{"compound": "Ta8In", "space_group": "I4/mmm", "method": "MS0", "calculated band gap [eV]": 0.00}
{"compound": "Cd2HgZn3Se6", "space_group": "#156", "system": "constrained to the Cd2HgZn3S6 lattice", "method": "PBEsol+D3(BJ)", "calculated band gap [eV]": 0.51}
{"compound": "TeO3", "space_group": "#167", "method": "DFT-HSE06", "calculated band gap [eV]": 2.91, "expt.": "band gap 3.25 eV (VF3-type rhombohedral (phase I, beta-TeO3), powder)"}
{"compound": "LiVTe2", "space_group": "#194", "method": "B1WC", "calculated band gap [eV]": 0.97}
{"compound": "MgHg2ZnTe2S2", "space_group": "Fmm2", "method": "DFT-PBEsol", "calculated band gap [eV]": 0.15}
{"compound": "SiWO5", "space_group": "C2/c", "method": "DFT-HSE06", "calculated band gap [eV]": 3.91}
{"compound": "D019 WCo3", "space_group": "#194", "system": "-2% equibiaxial strain in (0001)", "method": "DFT-PBEsol", "calculated band gap [eV]": 0.00}
{"compound": "TlNbOBr4", "space_group": "#5", "system": "under an applied pressure of 2 GPa", "method": "RS-DDH", "calculated band gap [eV]": 1.81}
{"compound": "CsSbO2", "space_group": "#15", "method": "DFT-HSE06", "calculated band gap [eV]": 3.40}
{"compound": "GaAl2B2P5", "space_group": "#160", "system": "constrained to the GaAl2B2As5 lattice", "method": "DFT (LDA)", "calculated band gap [eV]": 0.78}
{"compound": "Ge", "system": "under an applied pressure of 3 GPa", "method": "DFT-PBEsol", "calculated band gap [eV]": 0.21}
{"compound": "HfIrPtNi", "space_group": "#47", "method": "rMS-RPBEl", "calculated band gap [eV]": 0.00}